At the LDA level, CuAu-ordered InGaP₂ (space group No. 115) shows a calculated band-gap energy of 0.93 eV. When Ga0.5In0.5P (alloy, F-43m) is measured, the band gap is 1.92 eV (298 K, totally disordered alloy, near 1:1 Ga:In).

According to rSCAN, Cu has a calculated band-gap energy of 0.00 eV. Experiment gives Cu (Fm-3m) a band gap of 0 eV (a metal, no gap).

According to PBEsol, Cs3Bi (space group Fm-3m) has a calculated band-gap energy of 0.38 eV. In experiments on it, the band gap is 0.55 eV (β).

According to PBE+rVV10L, MgZnO₂ (space group No. 115) has a calculated band-gap energy of 1.85 eV. In the lab, MgZnO2 (alloy, P63mc) shows a band gap of 4.5 eV (film).

At the PBE level, TiRhAl₂ (space group No. 187) shows a calculated band-gap energy of 0.00 eV.

According to GW (G0W0 from PBE), rutile-type SiO₂ has a calculated band-gap energy of 7.94 eV. When SiO2 (P42/mnm) is measured, the optical gap is 8.75 eV (single crystal, 290 K, optical absorption threshold).

According to GW (G0W0 from PBE), antifluorite Na₂O has a calculated band-gap energy of 3.67 eV.

At the PBE level, GaBPSb (space group No. 156) shows a calculated band-gap energy of 0.64 eV.

According to PBE0@PBE, LiZnN (space group No. 216) has a calculated band-gap energy of 2.54 eV. In the lab, LiZnN (F-43m) shows a band gap of 1.91 eV (at an unstated temperature).

According to GW (G0W0 from PBE), BN (space group No. 216) has a calculated band-gap energy of 6.04 eV. In the lab, it shows a band gap of 6.5 eV (cubic).

According to WC, rock-salt LaTe (space group Fm-3m) (at 4.5 GPa) has a calculated band-gap energy of 0.00 eV. In experiments on LaTe (NaCl type, Fm-3m) at ambient pressure, the band gap is 0 eV (a metal, no gap).

At the GW (G0W0 from PBE) level, Y₂ScInN₄ (space group No. 99) shows a calculated band-gap energy of 0.96 eV.

According to WC, LiAlSi (space group No. 216) has a calculated band-gap energy of 0.00 eV.

According to GLLB-SC, rock salt CsF (space group No. 225) has a calculated band-gap energy of 10.49 eV. Experiment gives it a band gap of 10.0 eV.

At the RPBE level, PtP2 (space group Pa-3) (on the lattice of NiP2) shows a calculated band-gap energy of 1.17 eV.

At the LDA level, In₂GaAlSb₄ (space group No. 111) shows a calculated band-gap energy of 0.15 eV.

At the PBEsol level, Hf₂MoNbN₄ (space group No. 119) shows a calculated band-gap energy of 0.00 eV.

At the PBE level, hexagonal MoP (+4.5% biaxial strain in the (10-10) plane, other dimensions held) shows a calculated band-gap energy of 0.00 eV. Measurements on unstrained MoP (P-6m2) find a band gap of 0 eV (a metal, no gap).

According to PBE0, GaAs (-1.5% uniaxial strain along [001]) has a calculated band-gap energy of 1.90 eV. Measurements on unstrained GaAs (cubic, F-43m) find a band gap of 1.4 eV (298 K).

According to r2SCAN, CaGaSiH (space group No. 156) has a calculated band-gap energy of 0.53 eV.

At the PBEsol level, TiTaB₂ (space group No. 123) shows a calculated band-gap energy of 0.00 eV.

At the r2SCAN level, Ta₂WN₃ (space group No. 189) shows a calculated band-gap energy of 0.00 eV.

According to optB86b-vdW, ScMgGe (space group No. 186) (on the lattice of ScAuGe) has a calculated band-gap energy of 0.00 eV.

At the AM05 level, BaCd₂Sb₂ (space group No. 164) (on the lattice of SrCd2Sb2) shows a calculated band-gap energy of 0.00 eV.

At the LDA level, NaCl-type NaBr shows a calculated band-gap energy of 3.85 eV. Experiment gives it a band gap of 7.5 eV (NaCl structure).

According to HSE06, Al₂BP₃ (space group No. 156) (-1.6% biaxial strain in the (0001) plane) has a calculated band-gap energy of 1.39 eV.

At the vdW-DF-C09 level, Sr₄Cl₇F (space group No. 215) shows a calculated band-gap energy of 5.01 eV.

According to r2SCAN, AlBAs₂ (space group No. 115) has a calculated band-gap energy of 0.96 eV.

At the PBEsol level, Zr₂HfN₃ (space group No. 164) (on the lattice of Zr2TiN3) shows a calculated band-gap energy of 0.00 eV.

According to HSE06@PBE, In₂AlSb₃ (space group No. 119) has a calculated band-gap energy of 0.87 eV.

According to PBEsol, delafossite CuRhO₂ (space group No. 166) has a calculated band-gap energy of 0.62 eV. Experimentally, it has a band gap of 1.9 eV (3-layer polytype, powder, absorption edge in diffuse reflectance).

At the r²SCAN+SOC level, rock salt SnTe (space group No. 225) (at 6 GPa) shows a calculated band-gap energy of 0.25 eV. In experiments on SnTe (rock-salt, Fm-3m) at ambient pressure, the band gap is 0.3 eV (0 K, direct).